DFT results

| Formula | Space group | System | Method | Remark | Result | measured |
|---|---|---|---|---|---|---|
| Cr2Fe | P-3m1, no. 164 | - | PBEsol+SOC | - | computed energy band gap 0.00 eV | - |
| Zr4Li | C2/m, no. 12 | - | PET-OMAD-S (machine-learned potential) | - | ΔHf 0.12 eV per atom | - |
| C6H14F2N2O10Sn2 | P-1, no. 2 | under an applied pressure of 1 GPa | GLLB-SC | - | effective mass of electrons 3.79 m₀ | - |
| RbLiHgTe2 | I-4m2, no. 119 | - | MS0 | - | effective mass of electrons 0.13 m₀ | - |
| LaBr3 | P63/mmc | - | PBEsol | - | volume 27.9 A^3/atom | LaBr3 (P63/m): volume = 30.98 Å³/atom (diffraction) |
| Hf3ZrCN2 | R3m | +4.5% uniaxial strain along [11-20], other dimensions held | PBEsol | - | computed energy band gap 0.00 eV | - |
| Y2ScBiS6 | C2/m | - | SevenNet-0 (machine-learned potential) | without LO-TO splitting | highest Γ-point phonon frequency 295 cm^-1 | - |
| Ag3POS3 | Cm, no. 8 | - | MACE-MPA-0 (machine-learned potential) | without LO-TO splitting | highest Γ-point phonon frequency 1007 cm^-1 | - |
| C16H8N2 | P-1 | at 0.5 GPa | r2SCANh | - | computed energy band gap 2.08 eV | - |
| SrCu | P63/mmc | - | r²SCAN | - | a 4.291 Å; lattice parameter c 15.62 Å; calculated density 4.032 g/cm^3; ⟨dNN⟩ 2.832 Å; shortest interatomic distance involving Cu 2.478 Å | - |
| NaGaGeO4 | I-4, no. 82 | - | MACE-MPA-0 (machine-learned potential) | - | Voigt–Reuss–Hill shear modulus 24.78 GPa; Hill-averaged Young's modulus 63.33 GPa; C11 88.78 GPa; C12 26.89 GPa; C13 37.85 GPa; C33 53.28 GPa | - |
| ordered Sn0.125Si0.875 | R-3m, no. 166 | - | PET-OMat-S (machine-learned potential) | - | volume 21.9 A^3/atom | - |
| Co5Pt6 | Immm | - | r2SCAN+rVV10 | - | net spin moment 1.16 Bohr magnetons per atom | - |
| aluminum tetraoxycarbide | Cmc2_1, no. 36 | -0.5% uniaxial strain parallel to [100] | r²SCAN | - | 50th-percentile optical transition energy 9.792 eV; energy relative to the unstrained structure 0.238 meV/atom; uniaxial normal stress (compression negative) -1.159 GPa | - |
| beta-tridymite silicon dioxide | P6_3/mmc, no. 194 | sheared by +1.2% between the [1-100] and [0001] axes | HSE06 | - | ⟨dNN⟩ 1.601 Å; distance from silicon to the closest atom in its first coordination shell 1.599 Å; longest Si bond length in the first coordination shell 1.603 Å | - |
| Pd3In2Sn3 | R-3m, no. 166 | - | r2SCAN+rVV10 | - | ΔHf -0.16 eV per atom | - |